DFT results

r2SCAN gives VCoCuAl4 [P4/mmm, No. 123] a largest site-resolved magnetic moment of 1.68 Bohr magnetons, a magnetization of 0.23 T, a modulus of the electron spin polarization P(EF) of 17 % and an energy gain of the FM state over the most stable alternative spin configuration of 20 meV per magnetic atom.
r2SCAN predicts that SrSm2BeO5 [I4/mcm, No. 140] (remark: 4f moments left out) has a magnetic moment of 0.00 Bohr magnetons per atom.
r2SCAN gives U2FeOs [P213, No. 198] a crystallographic density Dx of 17.34 g/cm^3, a cohesive energy per atom of 5.97 eV per atom and an electronic density of states at the Fermi level N(EF) of 1.28 per eV per atom.
r2SCAN gives thiospinel ZnCo2S4 a magnetic moment of 0.00 Bohr magnetons per atom.
PBE predicts that Sc2TiCrC4 [Immm, No. 71] has a crystallographic density Dx of 4.56 g/cm^3, a cohesive energy per atom of 6.57 eV per atom and an electronic density of states at the Fermi level N(EF) of 0.37 per eV per atom.
r²SCAN+U gives InNbO4 (indium niobate) [Pnc2, No. 30] a volume of 12.2 Å³ per atom. In the lab, InNbO4 (P2/c) shows a volume of 11.96 Å³/atom (diffraction).
r²SCAN+rVV10 gives IrTeBr [Pmn21, No. 31] an E_form of -0.15 eV per atom.
HSE06 predicts that K2NiBr6 [Fm-3m, No. 225] has a calculated minimum direct energy gap of 0.77 eV.